{"formula": "B2NP", "sg": "R3m, rhombohedral", "case": "neutral phosphorus-site vacancy, 28-atom cell", "xc": "DFT (r2SCAN)", "mean radial shift ⟨Δr⟩ of the defect's first neighbours (negative if inward) [Å]": -0.202, "displacement d_max of the most displaced host atom [Å]": 0.354}
{"formula": "AlB2-type HfB2", "xc": "DFT (PBEsol)", "a-axis lattice constant [Å]": 3.127, "cell length c [Å]": 3.447, "ρ [g/cm3]": 11.38, "average nearest-neighbor distance [Å]": 2.036, "minimum atomic pair distance r_min [Å]": 1.805, "measured": "a = 3.142, c = 3.476 Å, density 11.19 g/cm³"}
{"formula": "W2S3Se", "sg": "P2/m", "case": "sheet, 4 layers", "xc": "rev-vdW-DF2", "average nearest-neighbor distance [Å]": 2.435, "thickness d from the bottommost to the topmost atom [Å]": 22.20, "average spacing between neighboring layers [Å]": 6.263}
{"formula": "Sc5MnAl2C2", "sg": "I4/mmm", "xc": "DFT (r2SCAN)", "ρ [g/cm3]": 3.411, "average nearest-neighbor distance [Å]": 2.363, "a-axis lattice constant [Å]": 6.380, "cell length c [Å]": 8.558, "average distance between Mn and its 2 nearest neighbours [Å]": 2.054, "average distance between Sc and its 2 nearest neighbours [Å]": 2.251}
{"formula": "Lu2ScTaO7", "sg": "Ama2, orthorhombic", "xc": "DFT (PBEsol)", "average distance between Sc and its 6 nearest neighbours [Å]": 2.174}
{"formula": "Au5CuSn6", "sg": "P-3m1", "case": "(10-10) surface, 3.7 Å film", "xc": "PBE+D3(BJ)", "vacuum work function [eV]": 4.4}
{"formula": "Nb4VSe8", "sg": "P6_3/mmc, hexagonal", "case": "neutral antisite vanadium on the niobium sublattice (site 2 of 2), 26-atom cell, from the pure elements", "xc": "MACE-MPA-0 (machine-learned potential)", "E_form [eV]": 0.8}
{"formula": "Li3La3Si4", "sg": "Amm2, orthorhombic", "xc": "DFT (PBEsol)", "average distance between Li and its 4 nearest neighbours [Å]": 2.740}
{"formula": "SiO2 (110)", "sg": "C222_1, orthorhombic", "case": "13.2 Å film", "xc": "PET-OMat-S (machine-learned potential)", "surface energy σ [J m-2]": 1.8, "measured": "SiO2 (amorphous): mean surface energy 0.259 J/m² (296 K, surface in air, HF solution calorimetry)"}
{"formula": "bcc In", "xc": "DFT (PBE)", "electronic density of states near the Fermi level (within about 0.2 eV) [states/eV per atom]": 0.452, "average Fermi velocity [10⁵ m/s]": 15.28}
{"formula": "FeNiSi4", "sg": "R-3m", "case": "Co substituting for Fe, 1 in 4", "xc": "DFT-LDA", "electronic density of states near the Fermi level (within about 0.4 eV) [states/eV per atom]": 0.373}
{"formula": "Ti2HfCN2", "sg": "Imm2, orthorhombic", "xc": "PET-OMat-S (machine-learned potential)", "formation energy per atom [eV per atom]": -1.5}